trigonal MnFeSi [P3m1]; r2SCAN meta-GGA; average volume per atom: 10.7 A^3/atom
wurtzite indium nitride [P63mc]; HSE06 hybrid DFT; average volume per atom: 15.4 A^3/atom; vs lab value: volume = 15.39 Å³/atom (diffraction)
orthorhombic LaMg4Ni [Pmma]; r2SCAN meta-GGA; average volume per atom: 22.8 A^3/atom
PrFeSi [P4/nmm]; r2SCAN meta-GGA; average volume per atom: 20.1 A^3/atom
Al2Te3 [Cc]; r²SCAN+rVV10; average volume per atom: 31.9 A^3/atom
monoclinic CuGe3S8F48 [C2/m]; r²SCAN+rVV10; average volume per atom: 13.7 A^3/atom
orthorhombic ScAlSi [Cmcm]; r2SCAN meta-GGA; average volume per atom: 17.2 A^3/atom
monoclinic Mg2In2Te5 [C2]; r²SCAN+rVV10; average volume per atom: 34.9 A^3/atom
orthorhombic Y4ZrN5 [Immm]; r2SCAN meta-GGA; average volume per atom: 14.0 A^3/atom
monoclinic hafnium triselenide [P21/m]; r²SCAN+D4; average volume per atom: 23.9 A^3/atom
ScMnSi [P-62m]; r2SCAN meta-GGA; average volume per atom: 16.5 A^3/atom
YCo4B [P6/mmm]; r2SCAN meta-GGA; average volume per atom: 12.3 A^3/atom; vs lab value: volume = 12.54 Å³/atom (diffraction)
orthorhombic Fe5NiGa6 [Cmmm]; r2SCAN meta-GGA; average volume per atom: 12.8 A^3/atom
tetragonal Ag2MgSnSe4 [I-42m]; r²SCAN+rVV10; average volume per atom: 27.0 A^3/atom
orthorhombic DyNiGa2 [Cmcm]; r2SCAN meta-GGA; average volume per atom: 16.9 A^3/atom
Y2MgCu2 [P4/mbm]; r2SCAN meta-GGA; average volume per atom: 21.6 A^3/atom; vs lab value: volume = 21.76 Å³/atom (diffraction)